{"compound": "white phosphorus", "space_group": "P1̄, triclinic", "system": "at 1 GPa", "method": "rVV10", "remark": "without LO-TO splitting", "maximum zone-center phonon frequency (no LO-TO splitting) [cm⁻¹]": 583, "observed": "P (orthorhombic A17 black phosphorus, Cmce) at ambient pressure: highest zone-centre phonon 467 cm⁻¹ (Raman)"}
{"compound": "HP3-silicon disulfide", "system": "+1% strain along [100], no Poisson relaxation", "method": "PET-OMat-S (machine-learned potential)", "remark": "without LO-TO splitting", "maximum zone-center phonon frequency (no LO-TO splitting) [cm⁻¹]": 527, "observed": "unstrained SiS2 (bulk chain structure of edge-sharing tetrahedra, Ibam): highest zone-centre phonon 630 cm⁻¹ (Raman)"}
{"compound": "Hg4CdSeTe4", "space_group": "R3m", "method": "GGA-PBEsol", "remark": "without LO-TO splitting", "maximum zone-center phonon frequency (no LO-TO splitting) [cm⁻¹]": 160}
{"compound": "F2 I1 K1", "space_group": "P6₃/mmc, hexagonal", "system": "-1.5% equibiaxial strain in (101̄0)", "method": "GGA-PBEsol", "remark": "without LO-TO splitting", "maximum zone-center phonon frequency (no LO-TO splitting) [cm⁻¹]": 473}
{"compound": "Se1 Te3 Zr4", "space_group": "C2, monoclinic", "method": "GGA-PBEsol", "remark": "without LO-TO splitting", "maximum zone-center phonon frequency (no LO-TO splitting) [cm⁻¹]": 240}
{"compound": "ramsdellite-type titanium dioxide", "method": "GGA-PBEsol", "remark": "without LO-TO splitting", "maximum zone-center phonon frequency (no LO-TO splitting) [cm⁻¹]": 837, "observed": "TiO2 (rutile, P42/mnm): highest zone-centre phonon 826 cm⁻¹ (B2g, highest Raman-active mode)"}
{"compound": "As4 Ga1 In4 P1", "space_group": "Imm2, orthorhombic", "system": "[010] axis strained uniaxially by -1.6%", "method": "r²SCAN", "remark": "without LO-TO splitting", "maximum zone-center phonon frequency (no LO-TO splitting) [cm⁻¹]": 322}
{"compound": "Sc2Cd", "space_group": "P63/mmc", "method": "GGA-PBEsol", "remark": "without LO-TO splitting", "maximum zone-center phonon frequency (no LO-TO splitting) [cm⁻¹]": 251}